Task: estimate the DFT-r2SCAN result for trigonal CrRbF3 (space group P3_121, trigonal).
Answer: largest atomic moment 3.10 μB, magnetisation 0.62 T and lead of parallel spins over the best other order 31 meV per magnetic atom

Task: estimate the DFT-r2SCAN result for Fe3CoRh2Si2 (space group P-4m2).
Answer: largest atomic moment 3.15 μB, magnetisation 1.32 T, size of the spin polarisation at Fermi level 94 % and lead of parallel spins over the best other order 70 meV per magnetic atom

Q: What does DFT-r2SCAN give for orthorhombic MnCs2S4 (space group Iba2, orthorhombic)?
A: The largest atomic moment is 4.21 μB, the magnetisation is 0.00 T and the lead of parallel spins over the best other order is -23 meV per magnetic atom.

Q: What does DFT-r2SCAN give for tetragonal SnMnNa2S4 (space group I-4, tetragonal)?
A: The largest atomic moment is 4.18 μB, the magnetisation is 0.00 T and the lead of parallel spins over the best other order is -7 meV per magnetic atom.

Q: What does DFT-PBE give for rhombohedral MoGd3O6 (space group R-3, rhombohedral)?
A: The largest atomic moment is 6.72 μB and the magnetisation is 1.42 T.

Task: estimate the DFT-r2SCAN result for Co2Si3 (space group P-4c2).
Answer: largest atomic moment 0.51 μB, magnetisation 0.19 T, size of the spin polarisation at Fermi level 19 % and lead of parallel spins over the best other order 9 meV per magnetic atom

Q: What does DFT-r2SCAN give for triclinic V2GaMn3O8 (space group P1, triclinic)?
A: The largest atomic moment is 4.04 μB, the magnetisation is 0.31 T and the lead of parallel spins over the best other order is -52 meV per magnetic atom.

Q: What does r2SCAN+U give for hexagonal ThBiCeF4 (space group P6_3mc, hexagonal) (remark: the magnetic order is undecided)?
A: The largest atomic moment is 0.97 μB, the magnetisation is 0.09 T and the lead of parallel spins over the best other order is 0.0 meV per magnetic atom.

Q: What does r2SCAN+U give for monoclinic Cr2MnO6 (space group P2_1/c, monoclinic)?
A: The largest atomic moment is 2.67 μB, the magnetisation is 0.96 T, the size of the spin polarisation at Fermi level is 100 % and the lead of parallel spins over the best other order is 13 meV per magnetic atom.

Q: What does r2SCAN+rVV10 give for TlVCl2F (space group Cmcm)?
A: The largest atomic moment is 2.08 μB, the magnetisation is 0.00 T and the lead of parallel spins over the best other order is -161 meV per magnetic atom.

Task: estimate the DFT-r2SCAN result for tetragonal Cu3Fe6Mn5 (space group P4mm, tetragonal) (remark: the magnetic order is undecided).
Answer: largest atomic moment 3.58 μB, magnetisation 0.99 T, size of the spin polarisation at Fermi level 14 % and lead of parallel spins over the best other order -47 meV per magnetic atom

Task: estimate the r2SCAN+U result for tetragonal CrMn2O6 (space group P4_2/mnm, tetragonal).
Answer: largest atomic moment 2.56 μB, magnetisation 0.00 T and lead of parallel spins over the best other order -16 meV per magnetic atom

Q: What does r2SCAN+U give for rhombohedral FeAcO3 (space group R-3c, rhombohedral)?
A: The largest atomic moment is 3.92 μB, the magnetisation is 0.00 T and the lead of parallel spins over the best other order is -272 meV per magnetic atom.

Task: estimate the DFT-r2SCAN result for rhombohedral Ni3V2Si (space group R-3m, rhombohedral).
Answer: largest atomic moment 1.59 μB, magnetisation 0.00 T, size of the spin polarisation at Fermi level 0.0 % and lead of parallel spins over the best other order -12 meV per magnetic atom

Task: estimate the r2SCAN+rVV10 result for cubic PbNaCs2Cl6 (space group Fm-3m, cubic) (remark: the magnetic order is undecided).
Answer: largest atomic moment 0.16 μB, magnetisation 0.00 T, size of the spin polarisation at Fermi level 0.0 % and lead of parallel spins over the best other order -2.4 meV per magnetic atom

Task: estimate the r2SCAN+U result for rhombohedral lead manganite (PbMnO3) (space group R3, rhombohedral).
Answer: largest atomic moment 2.60 μB, magnetisation 0.53 T and lead of parallel spins over the best other order 6 meV per magnetic atom

Q: What does DFT-r2SCAN give for triclinic PdFe3Sm4O12 (space group P-1, triclinic) (remark: 4f moments left out)?
A: The largest atomic moment is 3.79 μB, the magnetisation is 0.20 T, the size of the spin polarisation at Fermi level is 100 % and the lead of parallel spins over the best other order is -172 meV per magnetic atom.

Task: estimate the DFT-PBE result for orthorhombic Fe2MnP6 (space group Pnnm, orthorhombic).
Answer: largest atomic moment 0.94 μB, magnetisation 0.10 T, size of the spin polarisation at Fermi level 100 % and lead of parallel spins over the best other order 0.0 meV per magnetic atom

Q: What does DFT-r2SCAN give for orthorhombic Cr5Sr4O9 (space group Cmmm, orthorhombic)?
A: The largest atomic moment is 2.76 μB, the magnetisation is 0.00 T and the lead of parallel spins over the best other order is -321 meV per magnetic atom.

Task: estimate the DFT-r2SCAN result for orthorhombic Al4PtCe (space group Cmcm, orthorhombic).
Answer: largest atomic moment 0.87 μB, magnetisation 0.00 T, size of the spin polarisation at Fermi level 0.0 % and lead of parallel spins over the best other order -39 meV per magnetic atom

Task: estimate the DFT-r2SCAN result for ThFeAl (space group P-62m).
Answer: largest atomic moment 2.39 μB, magnetisation 0.00 T, size of the spin polarisation at Fermi level 0.0 % and lead of parallel spins over the best other order -92.2 meV per magnetic atom

Q: What does r2SCAN+rVV10 give for MoCl2F (space group C2/m)?
A: The largest atomic moment is 1.27 μB, the magnetisation is 0.00 T and the lead of parallel spins over the best other order is -265 meV per magnetic atom.

Task: estimate the DFT-r2SCAN result for Ca2Zr2Co3Si3 (space group P4/nmm) (remark: the magnetic order is undecided).
Answer: largest atomic moment 0.40 μB, magnetisation 0.00 T, size of the spin polarisation at Fermi level 0.0 % and lead of parallel spins over the best other order -1 meV per magnetic atom

Task: estimate the r2SCAN+U result for rhombohedral NiLiP3O9 (space group R3, rhombohedral) (remark: the magnetic order is undecided).
Answer: largest atomic moment 1.73 μB, magnetisation 0.12 T and lead of parallel spins over the best other order 0.0 meV per magnetic atom

Task: estimate the DFT-r2SCAN result for Li2NiTiO4 (space group I-4m2).
Answer: largest atomic moment 1.56 μB, magnetisation 0.00 T and lead of parallel spins over the best other order -113 meV per magnetic atom

Q: What does DFT-r2SCAN give for rhombohedral manganese(II) hexafluorotitanate (MnTiF6) (space group R-3, rhombohedral)?
A: The largest atomic moment is 4.20 μB, the magnetisation is 0.00 T and the lead of parallel spins over the best other order is -3 meV per magnetic atom.

Task: estimate the r2SCAN+U+rVV10 result for tetragonal MnLiCs2Cl6 (space group P4/mmm, tetragonal).
Answer: largest atomic moment 3.78 μB, magnetisation 0.00 T and lead of parallel spins over the best other order -45 meV per magnetic atom

Task: estimate the DFT-r2SCAN result for rhombohedral bismuth nickel oxide (BiNiO3) (space group R3, rhombohedral).
Answer: largest atomic moment 1.40 μB, magnetisation 0.00 T and lead of parallel spins over the best other order -10 meV per magnetic atom
Measurements on BiNiO3 (P-1) find an ordered moment of 1.76 μB (for Ni, 5 K, neutron powder diffraction).

Q: What does DFT-r2SCAN give for monoclinic IrNaRbO4 (space group P2/c, monoclinic)?
A: The largest atomic moment is 0.91 μB, the magnetisation is 0.00 T and the lead of parallel spins over the best other order is -184 meV per magnetic atom.

Task: estimate the DFT-r2SCAN result for tetragonal Ni8Fe4Y (space group I4/mmm, tetragonal).
Answer: largest atomic moment 2.99 μB, magnetisation 1.17 T, size of the spin polarisation at Fermi level 54 % and lead of parallel spins over the best other order 40 meV per magnetic atom

Task: estimate the r2SCAN+U result for Rb2MnBr6 (space group Fm-3m).
Answer: largest atomic moment 3.57 μB, magnetisation 0.00 T and lead of parallel spins over the best other order -5 meV per magnetic atom

Task: estimate the r2SCAN+U result for cubic vanadium(IV) oxide (VO2) (space group Im-3m, cubic).
Answer: largest atomic moment 0.81 μB, magnetisation 0.14 T, size of the spin polarisation at Fermi level 100 % and lead of parallel spins over the best other order 52 meV per magnetic atom